Computed values

compound	symmetry	theory	result	lab value
sodium metazirconate	C2/m	HSE06	calculated minimum vertical gap between the valence and conduction bands 6.13 eV	-
Rh$_{2}$CoSn	I4/mmm	PBE	maximum local moment m$_{max}$ 1.82 μ_B; volume magnetization μ$_{0M}$ 0.45 T; magnitude of the spin polarisation P at the Fermi energy 59 %; energy of the lowest non-ferromagnetic order relative to the ferromagnetic state 82 meV per magnetic atom	saturation moment per atom = 0.61 μB
Li$_{2}$MnVF$_{6}$	R3	r²SCAN+U	formation energy from the elements -3.04 eV per atom	-
BaPdSc$_{2}$Se$_{6}$	C2/m	r²SCAN+rVV10	mean atomic volume 29.2 A^3/atom	-
RbAuI$_{2}$	Pa$\bar{3}$	r²SCAN+rVV10	K$_{0}$ 9 GPa	-
bismuth telluride iodide	P3m1	r²SCAN+rVV10	density 6.67 g/cm3; energy relative to competing phases -31 meV per atom; cohesion energy 2.58 eV per atom	density = 6.91 g/cm³ (experimental density)
CsCuBr$_{2}$	I$\bar{4}$2d	r²SCAN	magnetic moment 0.00 Bohr magnetons per atom	-
CsCuH$_{2}$	C2/c	r²SCAN	calculated E$_{gap}$ 1.59 eV	-
LaGdO$_{2}$Cl$_{2}$	P4mm	r²SCAN	density 5.95 g/cm3; energy relative to competing phases 13 meV per atom; cohesion energy 6.14 eV per atom	-
CsVF$_{3}$	P6$_{3}$/mmc	HSE06	maximum local moment m$_{max}$ 2.22 μ_B; volume magnetization μ$_{0M}$ 0.00 T; energy of the lowest non-ferromagnetic order relative to the ferromagnetic state -116 meV per magnetic atom	-
YMnIn	Imma	r²SCAN	formation energy from the elements -0.37 eV per atom	-
SrRh$_{2}$GeAs	I4mm	PBEsol	density 7.89 g/cm3; DOS(E$_{F}$) 0.50 per eV per atom	-
BiAu$_{3}$I$_{6}$	R$\bar{3}$	HSE06	calculated minimum vertical gap between the valence and conduction bands 2.89 eV	-
BaNi$_{5}$InP$_{2}$	P4/mmm	r²SCAN	density 7.07 g/cm3; energy relative to competing phases 11 meV per atom; cohesion energy 4.42 eV per atom; DOS(E$_{F}$) 0.59 per eV per atom	-
Li$_{3}$Ti$_{4}$C	R$\bar{3}$m	PBEsol	formation energy from the elements -0.14 eV per atom	-
Mn$_{5}$O$_{6}$	C2/m	r²SCAN+U	mean atomic volume 11.4 A^3/atom	-